Simulation summary

## orthorhombic Sb₂Se₃ (space group Pnma), two-dimensional crystal, 2L
r2SCAN results
calculated band gap Eg: 0.9 eV
experiment: bulk Sb2Se3 (Pnma): band gap = 1.18 eV (298 K)

## tetragonal ZnSb₂O₆ (space group P4₂/mnm)
PBE+D3 results
calculated band gap Eg: 0.9 eV
experiment: band gap = 3.35 eV (powder, UV-vis diffuse reflectance)

## Cd2ZnS3 (space group C2)
PBE0@PBE results
calculated band gap Eg: 3.1 eV

## (010) orthorhombic Ta₂NbC₃ surface (space group Immm), d_slab = 8.9 Å
LDA results
calculated band gap Eg: 0.0 eV

## TaNbC2 (space group R-3m), (11-20) surface, 6.3 Å film
PBE results
calculated band gap Eg: 0.0 eV

## ScNbS4 (space group P2/m), sheet, 1 layer
PBEsol results
calculated band gap Eg: 0.0 eV

## (101̄0) hexagonal InN surface, d_slab = 15.3 Å
r2SCAN results
calculated band gap Eg: 0.3 eV
experiment: bulk InN (P63mc): band gap = 0.7 eV (300 K, direct)

## (112̄0) rhombohedral ordered Ga₀.₆Al₀.₄P surface (space group R3m), d_slab = 7.8 Å
PBE results
calculated band gap Eg: 1.3 eV

## trigonal HgSbAsO₆ (space group P312)
GW (G0W0@PBE) results
calculated band gap Eg: 1.5 eV

## (001) orthorhombic BaBr₂ surface (space group Pnma), d_slab = 9.9 Å
r2SCAN results
calculated band gap Eg: 5.3 eV

## Cd6S4TeSe (space group Cm)
HSE06 results
calculated band gap Eg: 0.0 eV

## cubic Cs₂NbSbO₆ (space group Fm3̄m)
rSCAN results
calculated band gap Eg: 1.8 eV

## orthorhombic CdAs (space group Pbca)
LDA results
remark: doubtful: the gap is so narrow that the bands may be crossed or inverted
calculated band gap Eg: 0.1 eV

## (0001) β-Si₃N₄ surface, d_slab = 5.8 Å
LDA results
calculated band gap Eg: 2.3 eV
experiment: bulk Si3N4 (amorphous): band gap = 5.0 eV (stoichiometric)

## monoclinic CaBrCl (space group P2/m)
HSE06@PBE results
calculated band gap Eg: 6.4 eV

## Re (space group P63/mmc), (0001) surface, 15.7 Å film
WC results
calculated band gap Eg: 0.0 eV
experiment: bulk Re (phase not stated): band gap = 0 eV (a metal, no gap)

## rhombohedral SnBiSbTe₄ (space group R3m), two-dimensional crystal, 2L
HSE03 results
calculated band gap Eg: 0.6 eV

## Hf₂SnS₃Se₃, two-dimensional crystal
HSE06 results
calculated band gap Eg: 1.3 eV

## monoclinic ScIn₂AlN₄ (space group Cm)
HSE06 results
calculated band gap Eg: 2.4 eV

## ZrO2 (space group Pca21), (100) surface, 10.6 Å film
HSE06 results
remark: doubtful: the cells may differ in a second way, such as a distortion that only some of them made, so their differences needn't come from the stated change
calculated band gap Eg: 5.3 eV
experiment: ZrO2 (phase not stated): band gap = 5.8 eV (gate oxide)

## (100) tetragonal YZnAsO surface (space group P4/nmm), d_slab = 7.9 Å
LDA results
calculated band gap Eg: 1.2 eV
experiment: bulk YZnAsO (P4/nmm): band gap = 1.9 eV (optical)

## WMoSe4 (space group Pmmn)
optB88-vdW results
calculated band gap Eg: 0.9 eV
experiment: Mo0.5W0.5Se2 (monolayer, P63/mmc): optical gap = 1.57 eV (monolayer, 300 K, photoluminescence)

## zinc-blende ZnS (space group F-43m)
r2SCAN results
calculated band gap Eg: 2.7 eV
experiment: band gap = 3.68 eV (cubic, 298 K)

## monoclinic TaAs₂ (space group C2/m)
PBE results
calculated band gap Eg: 0.0 eV